[DFT (PBEsol)] diiron silicide (#164), -0.8% uniaxial strain along [0001]: a = 3.892 Å, c-axis length = 4.739 Å, mass density = 7.468 g cm⁻³, ⟨dNN⟩ = 2.355 Å, minimum distance from Fe to its nearest neighbors = 2.348 Å, first-shell Fe bond distance (max.) = 2.402 Å [lab value: unstrained Fe2Si (hexagonal, P-3m1): a = 4.052 Å; unstrained Fe2Si (phase not stated): density = 7 g/cm³]
[PET-OMat-S (machine-learned potential)] MgZrCo2 (#225): average volume per atom = 14.6 Å³ per atom
[optB88-vdW] CuInSn (#99), at 4 GPa: average volume per atom = 20.4 Å³ per atom
[HSE06 hybrid DFT] cadmium telluride (#136): average volume per atom = 37.2 Å³ per atom [lab value: CdTe (F-43m): volume = 34.01 Å³/atom (diffraction)]